Computed values

Crystal, Space group, Case, observed, Theory, Remark, Result
Ca₃Cu₂Zn₂P₄, P3̄m1, at 600 K, -, DFT (r2SCAN), -, "κ_L,a 3.3 W m-1 K-1; κ_ph ∥ b 3.3 W m-1 K-1; lattice thermal conductivity along the c axis 1.8 W m-1 K-1"
NbVO₄, C2/m, at 600 K, -, r2SCAN+U, -, "κ_L,a 5.5 W m-1 K-1; κ_ph ∥ b 8.6 W m-1 K-1; lattice thermal conductivity along the c axis 5.2 W m-1 K-1"
perovskite LaWN₃, -, at 600 K, -, DFT (r2SCAN), -, "κ_L,a 4.2 W m-1 K-1; κ_ph ∥ b 4.2 W m-1 K-1; lattice thermal conductivity along the c axis 3.6 W m-1 K-1"
BaGdAgS₃, Cmcm, at 600 K, -, r2SCAN+rVV10, -, "κ_L,a 1.5 W m-1 K-1; κ_ph ∥ b 0.76 W m-1 K-1; lattice thermal conductivity along the c axis 0.88 W m-1 K-1"
double perovskite Ca₂AlNbO₆, -, at 300 K, -, DFT (r2SCAN), -, "κ_L,a 6.6 W m-1 K-1; κ_ph ∥ b 6.3 W m-1 K-1; lattice thermal conductivity along the c axis 6.6 W m-1 K-1"
Ga2SeS, P-3m1, at 600 K, -, r2SCAN+rVV10, -, lattice thermal conductivity (k_L) 8.6 W m-1 K-1; monoisotopic lattice thermal conductivity 8.8 W m-1 K-1; lattice thermal conductivity at a grain size of 100 nm 5.4 W m-1 K-1; lattice component of thermal diffusivity 4.9 mm²/s; isochoric heat capacity per unit volume 1.76 MJ/(m³ K); anharmonic phonon line width in % of frequency (heat-capacity-weighted average) 1.5
AgMnV₂O₇, C2, at 300 K, -, r2SCAN+U, -, "κ_L,a 1.1 W m-1 K-1; κ_ph ∥ b 1.0 W m-1 K-1; lattice thermal conductivity along the c axis 1.4 W m-1 K-1"
Ba₂Cd₂Sb₃, C2/m, at 300 K, -, r2SCAN+rVV10, -, "κ_L,a 1.1 W m-1 K-1; κ_ph ∥ b 1.6 W m-1 K-1; lattice thermal conductivity along the c axis 1.3 W m-1 K-1"
BiInSeS₂, P2₁/m, at 300 K, -, r2SCAN+rVV10, -, lattice thermal conductivity (k_L) 1.1 W m-1 K-1; monoisotopic lattice thermal conductivity 1.1 W m-1 K-1; lattice thermal conductivity at a grain size of 100 nm 0.89 W m-1 K-1; lattice component of thermal diffusivity 0.76 mm²/s; isochoric heat capacity per unit volume 1.50 MJ/(m³ K); anharmonic phonon line width in % of frequency (heat-capacity-weighted average) 4.4
SrCaF₄, R3̄m, at 300 K, "SrCaF4 (alloy, Fm-3m): thermal conductivity = 3.38 W/(m K) (295 K)", DFT (r2SCAN), -, lattice thermal conductivity (k_L) 5.2 W m-1 K-1; monoisotopic lattice thermal conductivity 5.2 W m-1 K-1; lattice thermal conductivity at a grain size of 100 nm 4.0 W m-1 K-1; lattice component of thermal diffusivity 2.1 mm²/s; isochoric heat capacity per unit volume 2.50 MJ/(m³ K); anharmonic phonon line width in % of frequency (heat-capacity-weighted average) 3.3
Yb₄OCl₆, P6₃mc, at 300 K, -, DFT (r2SCAN), -, "κ_L,a 0.56 W m-1 K-1; κ_ph ∥ b 0.56 W m-1 K-1; lattice thermal conductivity along the c axis 0.60 W m-1 K-1"
PdAuTeO6, C2/c, at 300 K, -, DFT (r2SCAN), -, "κ_L,a 13 W m-1 K-1; κ_ph ∥ b 14 W m-1 K-1; lattice thermal conductivity along the c axis 5.8 W m-1 K-1"
Cs₃Ac₃ThSe₈, R3̄m, at 300 K, -, r2SCAN+rVV10, -, "κ_L,a 1.4 W m-1 K-1; κ_ph ∥ b 1.4 W m-1 K-1; lattice thermal conductivity along the c axis 0.85 W m-1 K-1"
spinel Lu₂MgSe₄, -, at 300 K, -, r2SCAN+rVV10, -, lattice thermal conductivity (k_L) 5.6 W m-1 K-1; monoisotopic lattice thermal conductivity 5.7 W m-1 K-1; lattice thermal conductivity at a grain size of 100 nm 2.6 W m-1 K-1; lattice component of thermal diffusivity 3.7 mm²/s; isochoric heat capacity per unit volume 1.49 MJ/(m³ K); anharmonic phonon line width in % of frequency (heat-capacity-weighted average) 1.2
MgHgSi2As4, I-4, at 600 K, -, DFT (r2SCAN), -, "κ_L,a 1.7 W m-1 K-1; κ_ph ∥ b 1.7 W m-1 K-1; lattice thermal conductivity along the c axis 1.5 W m-1 K-1"
CoAs₂O₆, P3̄1m, at 600 K, -, r2SCAN+U, -, "κ_L,a 11 W m-1 K-1; κ_ph ∥ b 11 W m-1 K-1; lattice thermal conductivity along the c axis 5.7 W m-1 K-1"
ZnMnF₆, P3̄1c, at 300 K, -, r2SCAN+U, -, "κ_L,a 4.4 W m-1 K-1; κ_ph ∥ b 4.4 W m-1 K-1; lattice thermal conductivity along the c axis 5.9 W m-1 K-1"
NaSrP3O9, P-1, at 300 K, -, DFT (r2SCAN), -, "κ_L,a 2.5 W m-1 K-1; κ_ph ∥ b 1.2 W m-1 K-1; lattice thermal conductivity along the c axis 1.2 W m-1 K-1"
Ca₂NAt, R3̄m, at 300 K, -, DFT (r2SCAN), -, lattice thermal conductivity (k_L) 3.4 W m-1 K-1; monoisotopic lattice thermal conductivity 3.4 W m-1 K-1; lattice thermal conductivity at a grain size of 100 nm 2.4 W m-1 K-1; lattice component of thermal diffusivity 2.1 mm²/s; isochoric heat capacity per unit volume 1.60 MJ/(m³ K); anharmonic phonon line width in % of frequency (heat-capacity-weighted average) 4.3
wülfingite (Zn(OH)₂), -, at 300 K, -, DFT (r2SCAN), -, lattice thermal conductivity (k_L) 5.9 W m-1 K-1; monoisotopic lattice thermal conductivity 6.1 W m-1 K-1; lattice thermal conductivity at a grain size of 100 nm 3.5 W m-1 K-1; lattice component of thermal diffusivity 2.7 mm²/s; isochoric heat capacity per unit volume 2.18 MJ/(m³ K); anharmonic phonon line width in % of frequency (heat-capacity-weighted average) 2.6
Mn₂FeF₆, P4₂/mnm, at 300 K, -, r2SCAN+U, -, lattice thermal conductivity (k_L) 5.8 W m-1 K-1; monoisotopic lattice thermal conductivity 5.8 W m-1 K-1; lattice thermal conductivity at a grain size of 100 nm 4.8 W m-1 K-1; lattice component of thermal diffusivity 2.1 mm²/s; isochoric heat capacity per unit volume 2.82 MJ/(m³ K); anharmonic phonon line width in % of frequency (heat-capacity-weighted average) 3.5
NiTi₂O₅, C2/c, at 600 K, -, r2SCAN+U, -, lattice thermal conductivity (k_L) 4.5 W m-1 K-1; monoisotopic lattice thermal conductivity 4.5 W m-1 K-1; lattice thermal conductivity at a grain size of 100 nm 3.7 W m-1 K-1; lattice component of thermal diffusivity 1.2 mm²/s; isochoric heat capacity per unit volume 3.64 MJ/(m³ K); anharmonic phonon line width in % of frequency (heat-capacity-weighted average) 5.3
Ca₃PN, Pnma, at 300 K, -, DFT (r2SCAN), -, "κ_L,a 2.9 W m-1 K-1; κ_ph ∥ b 3.6 W m-1 K-1; lattice thermal conductivity along the c axis 3.4 W m-1 K-1"
L12 Mn₃Ir, Pm3̄m, at 600 K, -, DFT (r2SCAN), "These force constants put the top of the spectrum at 283 cm⁻¹, where frozen waves give 303, so the fit is doubtful; metallic, and in good metals electrons carry most of the heat; the lattice part leaves out scattering by electrons, so may be too high", lattice thermal conductivity (k_L) 5.7 W m-1 K-1; monoisotopic lattice thermal conductivity 5.7 W m-1 K-1; lattice thermal conductivity at a grain size of 100 nm 4.8 W m-1 K-1; lattice component of thermal diffusivity 1.9 mm²/s; isochoric heat capacity per unit volume 2.93 MJ/(m³ K); anharmonic phonon line width in % of frequency (heat-capacity-weighted average) 1.8